Calculated properties

formula, symmetry, system, theory, calculated energy gap [eV], expt.
hexagonal SrCaAs₂, P6̄2m, -, HSE06, 0.67, -
triclinic Te₂SeO₇, P1̄, -, G0W0 with spin-orbit coupling, 5.13, -
monoclinic HfZr₂I₂Br₄, Cm, -, rev-vdW-DF2, 0.50, -
trigonal TeS, P3₂21, -, HSE06, 1.30, -
rhombohedral ReAsO₆, R3̄, -, r2SCAN, 2.01, -
chalcopyrite silver gallium selenide, -, -, DD-r2SCANH with spin-orbit coupling, 1.53, band gap 1.7 eV (optical absorption edge)
tetragonal AgGaSiSe₄, I4̄, -, HSE06, 2.72, AgGaSiSe4 (orthorhombic): band gap 2.63 eV
Ac2Ge3O9, I23, -, GW (G0W0@r2SCAN), 3.79, -
rhombohedral Sc₃CuB, R3̄c, -, PBE, 0.00, -
orthorhombic NaCuZrSe₃, Pnma, -, HSE06, 1.13, "band gap 1.0 eV (powder, diffuse reflectance)"
tetragonal MgVFe₄Si₂, P4/mmm, -, PBEsol, 0.00, -
trigonal SrSn₂As₂, P3̄m1, -, HSE06, 0.05, -
hexagonal Ba₃Rh(CN)₃, P6₃/m, -, r2SCAN, 0.55, -
half-Heusler LiInSn, -, -, r2SCAN, 0.00, -
cubic Cs₂NaSbF₆, Fm3̄m, -, HSE06, 5.48, -
triclinic Cd₂B₅O₉At·H₂O, P1, -, HSE06, 3.53, -
MgHF, C2/m, -, HSE06, 5.92, -
rhombohedral InTaO₃, R3̄, -, HSE06, 1.35, -
rhombohedral CsGeCl3, R3m, -, evGW0, 3.55, -
monoclinic RbSb₂F₇, P2₁/m, -, HSE06, 5.97, -
orthorhombic PtI₂Br₂, Cmmm, -, HSE06, 0.00, -
trigonal Li₂UF₆, P31m, -, HSE06, 3.55, -
tetragonal CsSnIBr₂, P4/mbm, -, G0W0 with spin-orbit coupling, 1.31, "CsSnIBr2 (alloy, Pm-3m): band gap 1.65 eV (optical absorption onset)"
monoclinic Li₃Be₂I₇, C2/m, -, HSE06, 4.49, -
trigonal Ca₃Bi₂ (calcium bismuthide), P3̄m1, -, DD-RSH-CAM with spin-orbit coupling, 0.92, -
smithsonite (zinc carbonate), R3̄c, -, DD-r2SCANH with spin-orbit coupling, 7.67, -
α-boron oxide, P3₁21, -, DD-r2SCANH, 11.06, "band gap 9.0 eV (α, hexagonal)"
orthorhombic CsTaNbTe₄, Pmm2, -, vdW-DF3-opt2, 0.00, -
rhombohedral LiF (lithium fluoride), R3m, -, HSE06, 10.00, "LiF (Fm-3m): band gap 13.6 eV (direct, at zone centre)"
monoclinic SrPt₂As₂, P2₁/c, -, r2SCAN, 0.00, "SrPt2As2 (CaBe2Ge2 type, P4/nmm): band gap 0 eV (a metal, no gap)"
rhombohedral TlSbSe₂, R3m, start: r²SCAN, GW (G0W0@r2SCAN), 0.47, "TlSbSe2 (monoclinic, P21): band gap 0.82 eV (single crystal)"
cubic TiO₂ (titanium dioxide), Fd3̄m, -, HSE06, 3.29, TiO2 (phase not stated): band gap 3.0 eV (298 K)